At the r2SCAN level, a sheet of Ge1 Sb2 Se4 (space group #160) (layer count 1) (remark: doubtful) shows a calculated minimum vertical band gap of 0.512 eV.

According to PBEsol, a (001) film of sodium thiophosphate (thickness ≈ 14 Å, indices referred to the ordered cell, Se substituted for the outermost S) has a calculated minimum vertical band gap of 2.147 eV.

In the lab, bulk SnO2 (rutile, P42/mnm) shows a band gap of 3.8 eV (powder, UV-vis-NIR diffuse reflectance). According to HSE06@PBE, the (100) surface of rutile SnO2 (space group P42/mnm) (12.1 Å film) has a calculated minimum vertical band gap of 2.865 eV.

At the HSE06@PBE level, a sheet of indium gallium sulfide InGaS2 (space group #160) (layer count 1) shows a calculated minimum vertical band gap of 2.942 eV.